We ran r²SCAN on Bi2Fe2O7Rb2 (P-3m1, no. 164) and found that its maximum spin magnetic moment on a single atom is 3.940 μB.
We ran optB86b-vdW on Se3TaTeW (P3m1, no. 156) (-1.6% uniaxial strain along [11-20]) and found that its DOS within ~0.2 eV of EF is 0.652 states/eV per atom.
When TiWAl2Ni2 (Imm2) is calculated with GGA-PBE, the V/N is 13.5 Å³/atom.
We ran MEAM (force field) on Co3Fe2Ni3 (P-4m2, no. 115) (-3% biaxial strain in the (001) plane, other dimensions held) and found that its E_strained − E_unstrained is 30.91 meV per atom and its average in-plane normal stress (+ tensile, − compressive) is -15.81 GPa.
When BaCu2O2 (I41/amd, no. 141) is calculated with r²SCAN, the electron effective mass is 0.37 m0.
When cubic caesium cadmium chloride (Pm-3m, no. 221) is calculated with HSE, the theoretical band gap is 2.67 eV. Experiment gives CsCdCl3 (P63/mmc) an optical gap of 4.75 eV (optical absorption).
When a 2D sheet of titanium(IV) selenide (-3% biaxial strain in its plane) is calculated with PET-MAD-S 1.6 (machine-learned potential), the minimum optical phonon frequency ω_min at the Γ point (imaginary modes negative) is 61.16 cm-1.
When WTeSO9 (P3m1) is calculated with PET-MAD-S 1.6 (machine-learned potential) (remark: without LO-TO splitting), the highest optical phonon frequency at Γ is 1055 cm-1.
We ran PET-OMAD-S (machine-learned potential) on CaSc2Sn2 (P4mm, no. 99) (remark: without LO-TO splitting) and found that its highest optical phonon frequency at Γ is 250 cm-1.
When BiCuF4 (Cmmm, no. 65) is calculated with SevenNet-l3i5 (machine-learned potential) (remark: doubtful: it relaxed to a cell whose proportions differ from the given one's by over 8%; without LO-TO splitting), the highest optical phonon frequency at Γ is 376 cm-1.
We ran rev-vdW-DF2 on MoSTe3W (Imm2, no. 44) (-3% biaxial strain in the (010) plane) and found that its unit-cell parameter a is 3.348 Å, its unit-cell edge length b is 28.19 Å, its lattice constant c is 5.796 Å, its volumetric mass density is 8.434 g cm⁻³, its mean distance to the closest neighbouring atom is 2.615 Å and its shortest W–neighbor distance in the first coordination shell is 2.714 Å.
We ran vdW-DF on BiLi2NbO6 (R-3, no. 148) and found that its minimum optical phonon frequency ω_min at the Γ point (imaginary modes negative) is 98.49 cm-1.